compound; symmetry; case; experiment; theory; remark; result
rhombohedral RhKF6; R-3; -; -; DFT-PBEsol; without LO-TO splitting; top optical phonon 638 cm⁻¹
tetragonal Zn3Mg4O7; I4/mmm; -4.5% biaxial strain in the (001) plane; -; DFT-r2SCAN; -; "lattice constant a 2.856 Å; lattice constant c 31.06 Å; density 5.315 g/cm³; mean distance to the nearest neighbour 2.019 Å; shortest distance from Zn to its first shell of neighbours 2.019 Å; longest distance from Zn to its first shell of neighbours 2.325 Å"
hexagonal ZrBaO3; P63/mmc; -; ZrBaO3 (Pm-3m): volume = 14.73 Å³/atom (diffraction); SevenNet-l3i5 (machine-learned potential); -; volume 16.0 Å³ per atom
orthorhombic CoFeMn2Y2Ge4; C222; -; -; MACE-MPA-0 (machine-learned potential); -; lowest optical phonon at the zone centre (negative if imaginary) 36.26 cm⁻¹
tetragonal Al3ZnBa; I4mm; -; -; DFT-PBEsol; -; "lowest optical phonon at the zone centre (negative if imaginary) 103.3 cm⁻¹; resistivity from phonons at 300 K (in the basal plane) 16.01 μΩ cm; resistivity from phonons at 300 K (along c) 30.52 μΩ cm; electron-phonon coupling constant λ 0.352; electrons' mean free path at 300 K 10.21 nm"
rhombohedral PbRb4P2; R-3m; -; -; DFT-r2SCAN; -; energy of formation -0.19 eV per atom
monoclinic Ga3Au3SSe5; Cm; -; -; BEEF-vdW; -; density of states within about 0.4 eV of the Fermi level 0.297 states/eV per atom
trigonal GaInScN3; P3m1; -; -; MACE-MPA-0 (machine-learned potential); -; "elastic constant C44 74.74 GPa; Poisson's ratio (Hill average) 0.298; longitudinal speed of sound in a polycrystal 6.769 km/s; transverse speed of sound in a polycrystal 3.630 km/s; elastic Debye temperature 537.1 K"